Computed values

Calculations on MgLi2Ge2Te4 (No. 166) with r²SCAN+rVV10 yield an average volume per atom of 25 Å^3/atom. Calculations on ReB2-type manganese diboride with revTPSS yield an average volume per atom of 8 Å^3/atom. In the lab, MnB2 (P6/mmm) shows a volume of 7.93 Å³/atom (diffraction). With r²SCAN+U, we obtain for WCu2PbO6 (No. 61) an average volume per atom of 14 Å^3/atom. With HSE06, we obtain for kyanite (Al2SiO5) (No. 2) an average volume per atom of 9 Å^3/atom. When it is measured, the volume is 9.17 Å³/atom (diffraction). Calculations on Ba2MgB2N4 (I-42d) with PBEsol yield an average volume per atom of 17 Å^3/atom. With r2SCAN, we obtain for Al2NiSr (No. 63) an average volume per atom of 21 Å^3/atom. Calculations on Ti8Li5O16 (No. 166) with r2SCAN yield an average volume per atom of 10 Å^3/atom. Calculations on Ti4SbN4 (No. 139) with r2SCAN yield an average volume per atom of 12 Å^3/atom.